{"compound": "Hg1 Pb2 Se6 Sn3", "space_group": "C2/m", "system": "-1% [010] uniaxial strain", "method": "DFT-PBEsol", "strain-induced change in total energy [meV atom⁻¹]": 0.414, "uniaxial stress σ (positive in tension) [GPa]": -0.499}
{"compound": "RbAu3Se2", "space_group": "P-3m1", "method": "PBEsol+D3(BJ)", "remark": "doubtful: it relaxed to a cell whose proportions differ from the given one's by over 8%", "computed Eg (direct) [eV]": 1.438}
{"compound": "S3 Si2 Te1", "space_group": "C2", "method": "DFT-r2SCAN", "reciprocal of the direction-averaged inverse hole effective mass [mₑ]": 1.685, "maximum zone-centre phonon frequency ω_max of the modelled cell [cm^-1]": 523.7, "E_mix (ref. SiS2 and SiTe2, both I-42d) [meV atom⁻¹]": 32.13}
{"compound": "C2 Ga1 P1 Ti4", "space_group": "P-6m2", "method": "DFT-HSE06", "atomic volume [Å3/atom]": 12.9}
{"compound": "Ba1 Co3 O5 Sr1", "space_group": "Amm2", "method": "SevenNet-0 (machine-learned potential)", "remark": "doubtful: it relaxed to a cell whose proportions differ from the given one's by over 8%", "atomic volume [Å3/atom]": 15.0}
{"compound": "calcite CaCO3", "system": "biaxially strained by +0.75% in the (10-10) plane", "method": "DFT-r2SCAN", "strain-induced change in total energy [meV atom⁻¹]": 0.320, "average in-plane stress (tensile positive) [GPa]": 0.838}
{"compound": "Hf1 La1 Rh2", "space_group": "P4/mmm", "method": "DFT-PBEsol", "Debye characteristic temperature from elastic data [K]": 213.2}
{"compound": "rutile WO2", "space_group": "P42/mnm", "system": "+0.5% biaxial strain in the (100) plane", "method": "DFT-r2SCAN", "N(E) within ~0.2 eV of EF [states/eV per atom]": 0.252, "directionally averaged bare plasma frequency [eV]": 4.094, "mean ρ0 × λ over crystal directions [10⁻¹⁶ Ω m²]": 17.14, "strain-induced change in total energy [meV atom⁻¹]": 0.622, "average in-plane stress (tensile positive) [GPa]": 1.835}
{"compound": "Al1 C1 Ga1 La1 Mn2", "space_group": "P4mm", "method": "SevenNet-0 (machine-learned potential)", "atomic volume [Å3/atom]": 15.1}
{"compound": "In2Ga2AlSb5", "space_group": "Imm2", "method": "PET-OMAD-S+D3(BJ) (machine-learned potential)", "atomic volume [Å3/atom]": 29.9}
{"compound": "Al2BAs3", "space_group": "P3m1", "system": "+1% biaxial strain in the (0001) plane", "method": "DFT-r2SCAN", "cell parameter a [angstrom]": 3.852, "c lattice constant [angstrom]": 9.440, "crystal density [g/cc]": 3.964, "average nearest-neighbor distance ⟨dNN⟩ [angstrom]": 2.279, "minimum first-shell distance around As [angstrom]": 2.077, "longest As bond length in the first coordination shell [angstrom]": 2.461}
{"compound": "Cu6SnGe", "space_group": "P-6m2", "method": "LDA (VWN)", "N(E) within ~0.2 eV of EF [states/eV per atom]": 0.274}
{"compound": "loellingite FeAs2", "system": "at p = 2 GPa", "method": "DFT-PBEsol", "Voigt–Reuss–Hill shear modulus [GPa]": 126.7, "aggregate Young's modulus Y (VRH) [GPa]": 304.3, "νH": 0.201, "longitudinal sound speed in the polycrystalline material [km/s]": 6.570, "vt (polycrystal) [km/s]": 4.021}
{"compound": "Hf2MnIr", "space_group": "Fm-3m", "method": "DFT-r2SCAN", "computed Eg [eV]": 0.00}
{"compound": "Ba3OTe2", "space_group": "P-3m1", "method": "DFT-HSE06", "crystal density [g/cc]": 5.457, "average nearest-neighbor distance ⟨dNN⟩ [angstrom]": 3.202, "cell parameter a [angstrom]": 4.551, "c lattice constant [angstrom]": 11.59, "⟨d⟩ from the Te site to its 6 NNs [angstrom]": 3.422}
{"compound": "Ca3 In2 O6", "space_group": "I4/mmm", "system": "at p = 6 GPa", "method": "GW (G0W0 from r2SCAN)", "computed Eg (direct) [eV]": 3.657}
{"compound": "Ag5 Co1", "space_group": "Cmmm", "method": "DFT-r2SCAN", "remark": "not the ground state", "N(E) within ~0.2 eV of EF [states/eV per atom]": 0.287, "spin polarisation near the Fermi level [%]": -9.34, "largest local magnetic moment (spin contribution) [Bohr magnetons]": 2.023}
{"compound": "Mn3 Si1", "space_group": "P6_3/mmc", "method": "SevenNet-0 (machine-learned potential)", "remark": "not the ground state", "Voigt–Reuss–Hill shear modulus [GPa]": 32.70, "aggregate Young's modulus Y (VRH) [GPa]": 91.15, "elastic stiffness coefficient c11 [GPa]": 169.4, "elastic stiffness coefficient c12 [GPa]": 129.6, "elastic stiffness coefficient c13 [GPa]": 104.9, "elastic stiffness coefficient c33 [GPa]": 291.2}
{"compound": "Cu4SeO", "space_group": "P-43m", "method": "DFT-r2SCAN", "atomic volume [Å3/atom]": 17.3}
{"compound": "Ba2 O3 Sr1", "space_group": "P-3m1", "method": "DFT-HSE06", "computed Eg (direct) [eV]": 3.735}
{"compound": "Ga5 In3 N8", "space_group": "P3m1", "method": "DFT-r2SCAN", "electron effective mass m* [mₑ]": 0.11}
{"compound": "wurtzite InP", "space_group": "P6_3mc", "system": "strained +4.5% in shear between [11-20] and [0001]", "method": "DD-PBE0", "computed Eg (direct) [eV]": 1.143, "experimental value": "InP (P63mc): band gap 1.42 eV (nanostructure, 300 K, photoluminescence)"}
{"compound": "CsCl-type CoGa", "system": "strained +2.25% in shear between [001] and [110]", "method": "SevenNet-l3i5 (machine-learned potential)", "remark": "without LO-TO splitting", "highest optical phonon frequency at Γ [cm^-1]": 256}
{"compound": "MgZn7Ge4", "space_group": "P-43m", "method": "DFT-r2SCAN", "remark": "doubtful: the cell and its end members may not have kept one structure", "E_mix (ref. Mg2Ge and Zn2Ge, both Fm-3m) [meV atom⁻¹]": 2.006}
{"compound": "C7 Si4 Ti3", "space_group": "R3m", "method": "DFT-PBEsol", "lowest zone-center optical phonon frequency (negative if imaginary) [cm^-1]": 36.27}
{"compound": "BeZnTe2", "space_group": "Pmn21", "method": "SevenNet-l3i5+D3(BJ) (machine-learned potential)", "enthalpy of formation [eV atom⁻¹]": -0.34}
{"compound": "CuIn2", "space_group": "Fm-3m", "method": "DFT-PBEsol", "electron-phonon resistivity at 300 K [micro-ohm cm]": 4.7}
{"compound": "Ge2 Ta1 Ti1", "space_group": "Pmmm", "method": "DFT-PBEsol", "bulk elastic modulus [GPa]": 152}
{"compound": "Cd1 Mg1 S1 Te4 Zn3", "space_group": "Cm", "method": "MACE-MPA-0 (machine-learned potential)", "enthalpy of formation [eV atom⁻¹]": -0.61}
{"compound": "Ga5 In3 Sb8", "space_group": "I-4m2", "method": "DFT-HSE06", "reciprocal of the direction-averaged inverse hole effective mass [mₑ]": 0.064, "E_mix (ref. InSb and GaSb, both F-43m) [meV atom⁻¹]": 19.06}
{"compound": "Au1 Cu1 Mg1 Sn1", "space_group": "F-43m", "method": "DFT-HSE06", "remark": "without LO-TO splitting", "highest optical phonon frequency at Γ [cm^-1]": 202}
{"compound": "Mo2 Nb1 Se2 Te4", "space_group": "P3m1", "system": "at p = 1.5 GPa", "method": "r2SCAN+rVV10", "remark": "without LO-TO splitting", "highest optical phonon frequency at Γ [cm^-1]": 297}